DD-PBE0 run on CsSrH2F (P4/mmm), on the lattice of CsCaH2F finished: calculated smallest direct gap = 4.817 eV
DFT (PBEsol) run on Al1 H1 K1 Sb1 (R3m), +1% biaxial strain in the (0001) plane finished: calculated smallest direct gap = 1.827 eV
r²SCANh run on rhombohedral barium metatitanate, +2.4% biaxial strain in the (0001) plane, other dimensions held finished: calculated smallest direct gap = 4.375 eV [observed: unstrained BaTiO3 (tetragonal, P4mm): smallest direct gap = 3.13 eV (single crystal, 298 K, from k^2 extrapolation, optical absorption edge)]
HSE06 hybrid DFT run on Ag1 Ga1 O5 S1 (C2/c) finished: calculated smallest direct gap = 4.034 eV
HSE06 hybrid DFT run on KTlSn2Br6 (R3) finished: calculated smallest direct gap = 3.056 eV
HSE06 hybrid DFT run on Ag1 B1 S2 (I4̄2d) finished: calculated smallest direct gap = 3.169 eV
AM05 run on Cd1 Mg3 Te4 (P4̄3m) finished: calculated smallest direct gap = 1.870 eV [observed: Cd1 Mg3 Te4 (alloy, F-43m): band gap = 2.8 eV (film)]
HSE12 run on Cd1 Pb2 S2 Se1 (P3m1) finished: calculated smallest direct gap = 1.350 eV, hole mass (harmonic mean over directions) = 0.405 m_e
PBEsol+D3(BJ) run on Al2 B3 N5 (I4̄m2) finished: calculated smallest direct gap = 3.182 eV
TASK run on elemental silicon (P2₁/m), at 8 GPa finished: calculated smallest direct gap = 0.548 eV [observed: Si (diamond, Fd-3m) at ambient pressure: smallest direct gap = 3.4 eV (approximate)]
HSE12s run on 2H-MoTe2 (P63/mmc), +1.5% uniaxial strain along [1-100] finished: calculated smallest direct gap = 1.230 eV [observed: unstrained MoTe2 (P63/mmc): smallest direct gap = 1.03 eV (room-temperature photoluminescence)]
mBJ run on KCuCl2 (I-42d) finished: calculated smallest direct gap = 2.609 eV
HSE06 hybrid DFT run on Ba2 Cr1 Mg1 O6 (I4/mmm), on the lattice of Sr2MgCrO6 finished: calculated smallest direct gap = 1.817 eV
LDA+SOC run on S2 Se1 Si2 (Cc), on the lattice of Ge2SeS2 finished: calculated smallest direct gap = 1.981 eV
r2SCAN meta-GGA run on O8 Sc1 V2 Y1 (I4̄), +1.5% biaxial strain in the (001) plane finished: calculated smallest direct gap = 2.909 eV
HSE06 hybrid DFT run on Pb7SnS8 (P4/mmm) finished: calculated smallest direct gap = 0.391 eV